1. SrLiSb (space group P4/nmm, #129): r²SCAN+SOC volume per atom 27.9 Å^3/atom [experiment: SrLiSb (Pnma): volume 27.29 Å³/atom (diffraction)]
2. Au2Zn3 (space group R-3m): r2SCAN volume per atom 15.4 Å^3/atom
3. AuNi₂La₃ (space group P4/mmm, #123): r2SCAN volume per atom 23.6 Å^3/atom
4. In₄SbPBi₂ (space group I4̄, #82), +3% biaxial strain in the (001) plane: MACE-MPA-0 (machine-learned potential) volume per atom 35.6 Å^3/atom
5. InMnAgTe₃ (space group P1, #1), +3% biaxial strain in the (100) plane: PBEsol volume per atom 32.2 Å^3/atom
6. zincblende SiGe, +1.2% biaxial strain in the (111) plane: LC-ωPBE volume per atom 20.8 Å^3/atom
7. ScAgSSe (space group Cm), -3% biaxial strain in the (010) plane: MACE-MPA-0 (machine-learned potential) volume per atom 20.4 Å^3/atom
8. hexagonal ZrO (space group P-62m): LDA volume per atom 12.4 Å^3/atom [experiment: ZrO (Fm-3m): volume 12.33 Å³/atom (diffraction)]
9. Pb₃SnMo₂ (space group Fmm2, #42): r2SCAN volume per atom 22.2 Å^3/atom
10. Cd2Hg3Te5 (space group R3m): PBEsol volume per atom 34.4 Å^3/atom
11. MgBa₂S₂Br₂ (space group I4/mmm, #139), -2% biaxial strain in the (100) plane: PET-OMat-S (machine-learned potential) volume per atom 29.3 Å^3/atom
12. LaPdZn2Al (space group Imm2): r²SCAN+D3(BJ) volume per atom 19.3 Å^3/atom
13. BiCuO4 (space group Cmmm), +0.5% biaxial strain in the (001) plane: PBEsol volume per atom 11.8 Å^3/atom
14. SO2 (space group P21), at 1.5 GPa: HSE06+D3 volume per atom 16.7 Å^3/atom [experiment: SO2 (Aea2) at ambient pressure: volume 18.45 Å³/atom (143 K, diffraction)]
15. KAgF6 (space group R-3m), at 1.5 GPa: PET-MAD-S 1.6+D3(BJ) (machine-learned potential) volume per atom 13.7 Å^3/atom
16. Li₂TeSeO₆F₂ (space group Cm, #8): r²SCAN+D4 volume per atom 14.0 Å^3/atom
17. IrCr₂ (space group Cmcm, #63): optB88-vdW volume per atom 12.7 Å^3/atom
18. In₃Mg (space group Fmmm, #69): HSE06 volume per atom 24.7 Å^3/atom
19. In₄NAs₃ (space group Cm, #8): r2SCAN volume per atom 24.7 Å^3/atom
20. α′-InAg₃ (space group Pm3̄m, #221): PET-OMAD-S (machine-learned potential) volume per atom 17.8 Å^3/atom [experiment: volume 17.79 Å³/atom (diffraction)]
21. LiNaS (space group F4̄3m, #216): PET-OMAD-S (machine-learned potential) volume per atom 19.4 Å^3/atom
22. NbTi₃C₂ (space group R3̄m, #166): PBEsol volume per atom 13.1 Å^3/atom
23. Ti₃Ta₂Zr (space group P4/mmm, #123): HSE03 volume per atom 18.6 Å^3/atom
24. K2S2O5 (space group P21/m): PBEsol volume per atom 17.7 Å^3/atom [experiment: volume 17.50 Å³/atom (diffraction)]
25. Ge₂SeTe (space group Pmm2, #25): optPBE-vdW volume per atom 26.9 Å^3/atom
26. Hf2Zr4Ni5Ru (space group I4mm): HSEsol volume per atom 15.9 Å^3/atom
27. TiTaGeSi₃ (space group C2, #5): PET-OMat-S (machine-learned potential) volume per atom 14.9 Å^3/atom
28. Mo₂VNb₅ (space group C2, #5), -1.5% uniaxial strain along [100]: PBEsol volume per atom 16.3 Å^3/atom
29. Sb₂CrO₂Te₃ (space group I4/mmm, #139): PBEsol volume per atom 20.6 Å^3/atom
30. Li₅YF₈ (space group I4̄m2, #119): optB88-vdW volume per atom 10.3 Å^3/atom
31. AgCuScY (space group F4̄3m, #216): LDA volume per atom 19.1 Å^3/atom
32. HgZr₅ (space group P4/mmm, #123): HSE06 volume per atom 22.8 Å^3/atom